{"formula": "AlYBN3", "sg": "No. 156", "xc": "HSE06@PBE", "calculated band gap [eV]": 2.63}
{"formula": "zinc-blende AlSb", "xc": "GGA-PBEsol", "calculated band gap [eV]": 1.18, "expt.": "band gap 1.68 eV (27 K)"}
{"formula": "anatase-type ZrO2", "sg": "No. 141", "case": "uniaxially strained by +1.5% along [001]", "xc": "GW (G0W0@PBEsol)", "calculated band gap [eV]": 5.83, "expt.": "unstrained ZrO2 (P21/c): band gap 5.5 eV"}
{"formula": "tetragonal InTlTe2", "xc": "HSE06@PBE", "calculated band gap [eV]": 1.03, "expt.": "band gap 0.86 eV (indirect)"}
{"formula": "Cr3Ti4N7", "sg": "No. 12", "xc": "HSE03", "calculated band gap [eV]": 0.00}
{"formula": "brownmillerite-type In2Sr2O5", "xc": "GGA-PBE", "calculated band gap [eV]": 0.98}
{"formula": "GaInAs2", "sg": "No. 156", "case": "-1.6% (0001) biaxial strain", "xc": "PBE0", "calculated band gap [eV]": 1.05, "expt.": "Ga0.5In0.5As (alloy, F-43m): band gap 0.72 eV (polycrystal, 300 K, direct, n = 5e16 to 2.5e18 cm-3, photoconductivity)"}
{"formula": "MoWS4", "sg": "No. 187", "xc": "GGA-PBEsol", "calculated band gap [eV]": 0.75, "expt.": "MoWS4 (alloy, P63/mmc): band gap 1.4 eV (photoluminescence at ambient conditions)"}
{"formula": "HgZn3O4", "sg": "P3m1", "xc": "HSE", "calculated band gap [eV]": 0.76}
{"formula": "VCuO4", "sg": "Imma", "case": "+3% uniaxial strain along [001]", "xc": "TPSS", "calculated band gap [eV]": 0.28}
{"formula": "Ba2VRuO6", "sg": "P4/mmm", "case": "+3.6% shear strain between [100] and [001]", "xc": "HSE", "remark": "doubtful", "calculated band gap [eV]": 0.00}
{"formula": "Ge2TeSe", "case": "sheet, +1% uniaxial strain along a shortest lattice vector", "xc": "HSE06@PBE", "calculated band gap [eV]": 1.19}
{"formula": "Ga2InN3", "sg": "No. 44", "xc": "GGA-PBE", "calculated band gap [eV]": 0.60}
{"formula": "Ga3AsSb2", "sg": "No. 119", "xc": "r²SCAN", "calculated band gap [eV]": 0.37}
{"formula": "Rb2AgSb", "sg": "Cmcm", "case": "+1.6% biaxial strain in the (100) plane, other dimensions held", "xc": "HSE06@PBE", "calculated band gap [eV]": 1.76}
{"formula": "MgHgSeTe", "sg": "No. 160", "xc": "PBE0@PBE", "calculated band gap [eV]": 1.67}